Calculated properties

## galena (PbS) (Fm-3m)
rev-vdW-DF2 results
shear modulus (isotropic average): 31.6 GPa
aggregate Young's modulus: 80.0 GPa
aggregate Poisson's ratio: 0.265
second-order elastic constant C11: 140 GPa
second-order elastic constant C12: 14.9 GPa
second-order elastic constant C13: 14.9 GPa
measured: shear modulus 34.3 GPa (treated as isotropic solid), Young's modulus 83.3 GPa (galena, isotropic mean value for mineral), Poisson's ratio 0.276 (isotropic average of measured elastic constants), C11 126.1 GPa (rock salt, 300 K), C12 29.8 GPa (300 K)

## YBCO-124 (Ba2YCu4O8)
SCAN results
remark: in its own antiferromagnetic order
magnetic moment: 0.00 μB/atom

## pyrochlore yttrium dititanate
optB86b-vdW results
compression modulus: 195 GPa
measured: bulk modulus 204 GPa (high-pressure X-ray diffraction)

## A15 trichromium silicide
vdW-DF3-opt2 results
formation energy: -0.34 eV/atom
measured: formation enthalpy -33 kcal/mol (298 K)